First-principles data

| Compound | Space group | Functional | Result | lab value |
|---|---|---|---|---|
| Sr₃SnS₄ | Fmm2, orthorhombic | r2SCAN meta-GGA | electron DOS mass 0.96 mₑ; electron effective mass in the lightest direction 0.23 mₑ; maximum directional electron effective mass 3.71 mₑ; energy separation to the next conduction band at the CBM 0.34 eV; hole density-of-states effective mass 0.75 mₑ; lowest hole effective mass in any crystal direction 0.22 mₑ | - |
| Ga2GeTe | Pmc21 | r2SCAN+rVV10 | electron DOS mass 0.42 mₑ; electron effective mass in the lightest direction 0.21 mₑ; maximum directional electron effective mass 0.37 mₑ; energy separation to the next conduction band at the CBM 0.29 eV; hole density-of-states effective mass 0.94 mₑ; lowest hole effective mass in any crystal direction 0.59 mₑ | - |
| β-MnS | F4̄3m, cubic | r2SCAN+rVV10 | electron DOS mass 1.09 mₑ; electron effective mass in the lightest direction 1.12 mₑ; maximum directional electron effective mass 1.12 mₑ; energy separation to the next conduction band at the CBM 0.81 eV; hole density-of-states effective mass 8.86 mₑ; lowest hole effective mass in any crystal direction 3.77 mₑ | - |
| Ba₃PbS₄ | Pm3̄m, cubic | r2SCAN+rVV10 | electron DOS mass 0.92 mₑ; electron effective mass in the lightest direction 0.26 mₑ; maximum directional electron effective mass 0.26 mₑ; energy separation to the next conduction band at the CBM 0.00 eV; hole density-of-states effective mass 0.28 mₑ; lowest hole effective mass in any crystal direction 0.31 mₑ | - |
| SrCdZnO₃ | Cmcm, orthorhombic | r2SCAN meta-GGA | electron DOS mass 0.35 mₑ; electron effective mass in the lightest direction 0.32 mₑ; maximum directional electron effective mass 0.41 mₑ; energy separation to the next conduction band at the CBM 2.11 eV; hole density-of-states effective mass 1.82 mₑ; lowest hole effective mass in any crystal direction 0.55 mₑ | - |
| CsVN2 | Fd-3m | r2SCAN meta-GGA | electron DOS mass 0.71 mₑ; electron effective mass in the lightest direction 0.38 mₑ; maximum directional electron effective mass 0.38 mₑ; energy separation to the next conduction band at the CBM 0.00 eV; hole density-of-states effective mass 2.94 mₑ; lowest hole effective mass in any crystal direction 0.32 mₑ | - |
| KLaHg₂Se₄ | P3̄m1, trigonal | r2SCAN+rVV10 | electron DOS mass 0.10 mₑ; electron effective mass in the lightest direction 0.08 mₑ; maximum directional electron effective mass 0.21 mₑ; energy separation to the next conduction band at the CBM 0.84 eV; hole density-of-states effective mass 1.31 mₑ; lowest hole effective mass in any crystal direction 0.58 mₑ | - |
| Sn₂SiSe₄ | Pc, monoclinic | r2SCAN meta-GGA | electron DOS mass 1.52 mₑ; electron effective mass in the lightest direction 0.62 mₑ; maximum directional electron effective mass 1.50 mₑ; energy separation to the next conduction band at the CBM 0.70 eV; hole density-of-states effective mass 1.23 mₑ; lowest hole effective mass in any crystal direction 0.20 mₑ | - |
| ordered ZnHf₀.₅Ti₀.₅N₂ | I4̄, tetragonal | r2SCAN meta-GGA | electron DOS mass 0.78 mₑ; electron effective mass in the lightest direction 0.65 mₑ; maximum directional electron effective mass 1.18 mₑ; energy separation to the next conduction band at the CBM 0.89 eV; hole density-of-states effective mass 3.28 mₑ; lowest hole effective mass in any crystal direction 1.21 mₑ | - |
| CsCaI₃ | Cmcm, orthorhombic | r2SCAN+rVV10 | electron DOS mass 0.76 mₑ; electron effective mass in the lightest direction 0.36 mₑ; maximum directional electron effective mass 1.67 mₑ; energy separation to the next conduction band at the CBM 0.31 eV; hole density-of-states effective mass 1.59 mₑ; lowest hole effective mass in any crystal direction 0.78 mₑ | - |
| LiZn2BO4 | Pmn21 | r2SCAN meta-GGA | electron DOS mass 0.41 mₑ; electron effective mass in the lightest direction 0.40 mₑ; maximum directional electron effective mass 0.43 mₑ; energy separation to the next conduction band at the CBM 3.38 eV; hole density-of-states effective mass 2.38 mₑ; lowest hole effective mass in any crystal direction 1.68 mₑ | - |
| CuSe₂Cl | P2₁/c, monoclinic | r2SCAN+rVV10 | electron DOS mass 0.95 mₑ; electron effective mass in the lightest direction 0.65 mₑ; maximum directional electron effective mass 1.95 mₑ; energy separation to the next conduction band at the CBM 0.50 eV; hole density-of-states effective mass 3.28 mₑ; lowest hole effective mass in any crystal direction 0.99 mₑ | - |
| Zr2TiBr6 | Cm | r2SCAN meta-GGA | electron DOS mass 2.82 mₑ; electron effective mass in the lightest direction 0.86 mₑ; maximum directional electron effective mass 1.19 mₑ; energy separation to the next conduction band at the CBM 0.14 eV; hole density-of-states effective mass 3.34 mₑ; lowest hole effective mass in any crystal direction 0.52 mₑ | - |
| Sc₂Sn₃S₇ | C2/m, monoclinic | r2SCAN+rVV10 | electron DOS mass 0.72 mₑ; electron effective mass in the lightest direction 0.36 mₑ; maximum directional electron effective mass 0.57 mₑ; energy separation to the next conduction band at the CBM 1.21 eV; hole density-of-states effective mass 2.35 mₑ; lowest hole effective mass in any crystal direction 1.50 mₑ | - |
| rhombohedral La₂NiMnO₆ | - | r2SCAN+U | electron DOS mass 1.85 mₑ; minimum interband spacing to the next-higher band over near-edge electron states 1.19 eV; electron effective mass in the lightest direction 1.12 mₑ; maximum directional electron effective mass 1.40 mₑ; energy separation to the next conduction band at the CBM 1.44 eV; hole density-of-states effective mass 2.46 mₑ | - |
| cubic BaSnO₃ | Pm3̄m, cubic | r2SCAN meta-GGA | electron DOS mass 0.20 mₑ; electron effective mass in the lightest direction 0.20 mₑ; maximum directional electron effective mass 0.20 mₑ; energy separation to the next conduction band at the CBM 3.98 eV; hole density-of-states effective mass 6.43 mₑ; lowest hole effective mass in any crystal direction 1.94 mₑ | BaSnO3 (cubic perovskite, Pm-3m): electron mass 0.19 m_e (film, 1.6e+19 carriers per cm³, n-type doped) |
| Tl₃SbS₃ | R3m, rhombohedral | r2SCAN+rVV10 | electron DOS mass 1.96 mₑ; electron effective mass in the lightest direction 0.44 mₑ; maximum directional electron effective mass 0.55 mₑ; energy separation to the next conduction band at the CBM 0.79 eV; hole density-of-states effective mass 1.30 mₑ; lowest hole effective mass in any crystal direction 0.44 mₑ | electron mass 0.12 m_e (10 K, from exciton line shapes in wavelength-modulated reflection), hole mass 0.88 m_e (heavy holes, 10 K, from exciton line shapes in wavelength-modulated reflection) |
| CdSnP₂ | Pna2₁, orthorhombic | r2SCAN meta-GGA | electron DOS mass 0.08 mₑ; electron effective mass in the lightest direction 0.08 mₑ; maximum directional electron effective mass 0.10 mₑ; energy separation to the next conduction band at the CBM 0.48 eV; hole density-of-states effective mass 0.69 mₑ; lowest hole effective mass in any crystal direction 0.31 mₑ | CdSnP2 (chalcopyrite, I-42d): electron mass 0.036 m_e (300 K) |
| KNbS₂ | P6₃/mmc, hexagonal | r2SCAN meta-GGA | electron DOS mass 4.09 mₑ; electron effective mass in the lightest direction 0.68 mₑ; maximum directional electron effective mass 0.99 mₑ; energy separation to the next conduction band at the CBM 0.51 eV; hole density-of-states effective mass 0.55 mₑ; lowest hole effective mass in any crystal direction 0.42 mₑ | - |
| CdIn₂Se₄ | I4̄2m, tetragonal | r2SCAN+rVV10 | electron DOS mass 0.14 mₑ; electron effective mass in the lightest direction 0.14 mₑ; maximum directional electron effective mass 0.16 mₑ; energy separation to the next conduction band at the CBM 1.80 eV; hole density-of-states effective mass 1.67 mₑ; lowest hole effective mass in any crystal direction 0.58 mₑ | CdIn2Se4 (α, P-42m): electron mass 0.15 m_e (300 K, thermoelectric power) |
| BaPb2(AsO4)2 | R-3m | r2SCAN meta-GGA | electron DOS mass 2.37 mₑ; electron effective mass in the lightest direction 0.62 mₑ; maximum directional electron effective mass 1.60 mₑ; energy separation to the next conduction band at the CBM 0.95 eV; hole density-of-states effective mass 7.76 mₑ; lowest hole effective mass in any crystal direction 2.30 mₑ | - |
| LuOI | P4/nmm, tetragonal | r2SCAN meta-GGA | electron DOS mass 4.80 mₑ; electron effective mass in the lightest direction 1.54 mₑ; maximum directional electron effective mass 5.13 mₑ; energy separation to the next conduction band at the CBM 0.00 eV; hole density-of-states effective mass 3.63 mₑ; lowest hole effective mass in any crystal direction 0.47 mₑ | - |
| HfNbHS₄ | P6₃/mmc, hexagonal | r2SCAN+D4 | electron DOS mass 2.95 mₑ; minimum interband spacing to the next-higher band over near-edge electron states 0.00 eV; electron effective mass in the lightest direction 0.35 mₑ; energy separation to the next conduction band at the CBM 0.01 eV; hole density-of-states effective mass 1.59 mₑ; minimum splitting between the top two valence bands near the VBM 0.00 eV | - |
| MgGeO₃ | Ibca, orthorhombic | r2SCAN meta-GGA | electron DOS mass 0.33 mₑ; electron effective mass in the lightest direction 0.30 mₑ; maximum directional electron effective mass 0.39 mₑ; energy separation to the next conduction band at the CBM 2.68 eV; hole density-of-states effective mass 23.31 mₑ; lowest hole effective mass in any crystal direction 4.90 mₑ | - |